Simulation summary

KNbSe₂ (#194) by HSEsol => volume 21.9 Å³/atom; vs observed: volume = 22.34 Å³/atom (diffraction)
Zr₂NiSb₄ (#115) by GGA-PBE => volume 22.6 Å³/atom
Gd3NiGe2 (Pnma) by r2SCAN meta-GGA => volume 22.9 Å³/atom
SrMg2As2 (I4/mmm) by GGA-PBE => volume 24.7 Å³/atom
CsLiCdSe₂ (#119) by r2SCAN meta-GGA => volume 28.8 Å³/atom
Na₂LiSn (#194) by r2SCAN meta-GGA => volume 27.0 Å³/atom
YMnIn (#194) by r2SCAN meta-GGA => volume 23.3 Å³/atom
ordered Na₀.₅Li₀.₅VO₃ (#5), NM calculation by r2SCAN meta-GGA => volume 13.1 Å³/atom; vs observed: Na0.5Li0.5VO3 (C2/c): volume = 13.27 Å³/atom (diffraction)
Mg₃Fe₉Ti₄O₂₄ (#1) by r²SCAN+U => volume 10.2 Å³/atom
NiHfTa₂O₈ (#35) by GGA-PBE => volume 11.9 Å³/atom
LaNiF7 (P-1) by r2SCAN meta-GGA => volume 11.4 Å³/atom
TlS (C2) by r²SCAN+rVV10 => volume 28.2 Å³/atom; vs observed: TlS (I4/mcm): volume = 25.76 Å³/atom (diffraction)
BaCaP2S6 (P21) by GGA-PBE => volume 24.9 Å³/atom
YCr₂Si₂ (#139) by r²SCAN+rVV10 => volume 16.8 Å³/atom
Li₂CoTiO₄ (#13) by r²SCAN+U => volume 9.1 Å³/atom
FrCo2F7 (P4/mmm) by r²SCAN+U => volume 15.6 Å³/atom
LiCrSi₂O₆ (#15) by GGA-PBE => volume 10.5 Å³/atom; vs observed: volume = 10.15 Å³/atom (335 K, diffraction)
Cs₂MnO₃ (#12) by r2SCAN meta-GGA => volume 27.6 Å³/atom
Ba2BiI (R-3m) by HSE06 hybrid DFT => volume 47.6 Å³/atom
CaHo2ZrN4 (Fmm2) by r2SCAN meta-GGA => volume 13.9 Å³/atom
ZnPN (#9) by HSEsol => volume 12.8 Å³/atom
Sc₆Ta₃N₇ (#164), NM calculation by r2SCAN meta-GGA => volume 12.2 Å³/atom
Mn₄SbI₅ (#2) by r²SCAN+U => volume 38.8 Å³/atom
Cs2SnGeBr6 (Pm) by r²SCAN+rVV10 => volume 36.4 Å³/atom